Computed values

crystal  space group  system  method  remark  result  experiment
RuCo2Pt4Ni  P2/m, #10  -  vdW-DF2  -  density of states within about 0.2 eV of the Fermi level 1.300 states/eV per atom; spin polarisation near the Fermi level -31.33 %; largest spin moment on one atom 1.778 μB  -
Rb3ScF6  Fm-3m, #225  -  LDA  -  volume 18.3 Å³ per atom  -
Ca2CoNi3  C2/m  +3.6% uniaxial strain along [010], other dimensions held  SevenNet-0 (machine-learned potential)  -  energy relative to the unstrained cell 7.883 meV/atom; uniaxial stress, positive in tension 4.346 GPa  -
MoP  P-6m2, #187  -  PBEsol  -  volume 14.1 Å³ per atom  volume = 14.35 Å³/atom (diffraction)
Ti3B2O  C2/m, #12  -  PBEsol  -  formation energy -1.29 eV per atom  -
Ir2CuAl4  R-3m, #166  +0.5% biaxial strain in the (0001) plane  r2SCAN  -  density of states within about 0.2 eV of the Fermi level 0.228 states/eV per atom; energy relative to the unstrained cell 0.807 meV/atom; mean in-plane stress, positive in tension 1.840 GPa  -
In2Cu2BiSb  P-4m2, #115  -  LDA  -  elastic constant C44 4.21 GPa; Poisson's ratio (Hill average) 0.442  -
LuVPO  Pmma, #51  -  HSE06  -  theoretical band gap 1.18 eV  -
high-temperature V3O5  C2/c  at 5 GPa  r2SCAN  -  net magnetic moment 0.62 μB per atom  -
TiS2  P6_3/mmc, #194  -  HSE06+D3(BJ)  doubtful  theoretical band gap 0.50 eV  TiS2 (C6 (CdI2 type), P-3m1): optical gap = 0.7 eV (298 K, near-stoichiometric, slightly Ti-rich)
Cs2La2TeSe3  P3m1  +3% biaxial strain in the (11-20) plane, other dimensions held  PBEsol  -  hole mass (harmonic mean over directions) 0.699 m_e; energy relative to the unstrained cell 13.99 meV/atom; mean in-plane stress, positive in tension 1.951 GPa  -
Ta3Ni  Cmmm, #65  at 8 GPa  PBEsol+SOC  -  density of states within about 0.2 eV of the Fermi level 0.954 states/eV per atom; mean Fermi velocity 3.808 10⁵ m/s  -
PtPd2Au  P4/mmm, #123  +1% biaxial strain in the (001) plane  PET-OMat-S (machine-learned potential)  -  volume 16.0 Å³ per atom  -
Zr2Pt2Se5Te3  Pm  -  LDA  -  density of states within about 0.4 eV of the Fermi level 0.283 states/eV per atom  -
L12 TiPd3  -  -1% biaxial strain in the (111) plane  MEAM (force field)  -  energy relative to the unstrained cell 2.838 meV/atom; mean in-plane stress, positive in tension -3.130 GPa  -
WO3  P-42_1m, #113  -1.6% uniaxial strain along [001]  r2SCAN  doubtful  mean electron effective mass 0.41 electron masses  unstrained WO3 (P21/c): electron mass = 0.9 m_e (298 K, approximate value)